Within DFT-LDA, Al3As2GaP2 (P3m1) is found to have a volume of 21 Å³/atom.
Within DFT (PBEsol), PbSnSSe (P2/m) (+1.6% biaxial strain in the (010) plane) is found to have a volume of 27 Å³/atom.
EuFMnSb (Pmmn) was studied in r2SCAN meta-GGA, where its volume equals 21 Å³/atom. As measured, EuFMnSb (P4/nmm) has a volume of 21.93 Å³/atom (293 K, diffraction).
Within MACE-MPA-0 (machine-learned potential), La3YSe6 (P3m1) is found to have a volume of 30 Å³/atom.
Be2Li3NaS2Te2 (Cm) was studied in HISS, where its volume equals 19 Å³/atom.
CdI6Sr2 (P-31m) (at 3 GPa) was studied in MACE-MPA-0+D3(BJ) (machine-learned potential), where its volume equals 37 Å³/atom.
Within r2SCAN+D3(BJ)-ATM+SOC, RbAg2RhF6 (R-3) is found to have a volume of 16 Å³/atom.
GeS2Se6Sn3 (P3m1) was studied in MACE-MPA-0+D3(BJ) (machine-learned potential), where its volume equals 24 Å³/atom.
Within HSE06 hybrid DFT, B4CaZr (P6/mmm) is found to have a volume of 11 Å³/atom.
AlBN2 (R3m) (at 1.5 GPa) was studied in AM05, where its volume equals 8 Å³/atom.
Within r2SCAN meta-GGA, Ge3Pb (C2/m) is found to have a volume of 27 Å³/atom.
NbO6ScSr2 (Fm-3m) was studied in vdW-DF2, where its volume equals 14 Å³/atom.
antifluorite Mg2Si (-3.6% uniaxial strain along [001]) was studied in PBEsol+D3(BJ), where its volume equals 20 Å³/atom. In experiments on unstrained Mg2Si (Fm-3m), the volume is 21.22 Å³/atom (diffraction).
Bi2O6PbTi (R3) was studied in HSE06 hybrid DFT, where its volume equals 16 Å³/atom.
Within DFT-LDA, Ir2ScTa (Pm) is found to have a volume of 16 Å³/atom.
Within OFR2, N3RuW2 (R32) is found to have a volume of 10 Å³/atom.